First-principles data

When the (311) surface of Cu (Fm-3m) is measured, the work function is 4.42 eV ((311) face). We ran GGA-PBEsol on the copper(311) surface (14.0 Å thick film) and found that its WF is 4.57 eV. As measured, AlCu (C2/m) has a band gap of 0 eV (metallic, no gap). When AlCu (space group P2_1/m, No. 11) is calculated with GGA-PBEsol, the computed energy band gap is 0.00 eV. In experiments on TiN (Fm-3m), the work function is 4.7 eV. When the titanium nitride(10-10) surface (space group P6_3/mmc, No. 194) (10.1 Å thick film) is calculated with GGA-PBEsol, the WF is 3.26 eV. We ran GGA-PBEsol on Si substituting for P in In2PSb (space group R3m) (25% Si) and found that its density of states N(E) averaged over approximately EF ± 0.4 eV is 0.188 states/eV per atom.